DFT results

demicheleite-(Br) (BiSBr), +3.6% [010] uniaxial strain / r2SCAN+D3(BJ) / harmonic average of the effective mass of holes over crystal directions: 1.077 m₀ / E_strained − E_unstrained: 5.259 meV atom⁻¹ / σ_uniaxial (tensile > 0): 1.685 GPa
BiSbS3, sheet / PBE0@PBE (remark: doubtful) / valence band maximum below the vacuum level: 6.89 eV
SnGeSiSe6 [Cc] / DFT-PBE / formation energy per atom: -0.29 eV per atom
In3NAs2 [P3m1] / SCAN / density of states within about 0.2 eV of the Fermi energy: 0.115 states/eV per atom
ordered GaTe0.5Se0.5 [P3m1], +0.8% (0001) biaxial strain / PBE+D3(BJ) / theoretical band gap: 0.20 eV; vs measured: GaTe0.5Se0.5 (alloy, monoclinic, C2/m): band gap = 1.8 eV (nanostructure, photoluminescence)
Pb2MgSSe2 [Immm], +3% biaxial strain parallel to (010), zero out-of-plane strain / DFT-PBE / E_strained − E_unstrained: 18.84 meV atom⁻¹ / average in-plane stress (tensile positive): 3.403 GPa
ordered AlP0.5As0.5 [R3m], -0.5% [0001] uniaxial strain / DFT-PBEsol / low-frequency dielectric constant: 11.0
MgCd2ZnS4 [Cm], fixed MgCd2ZnSe4 cell / HSE06@PBE / theoretical minimum direct energy gap: 2.201 eV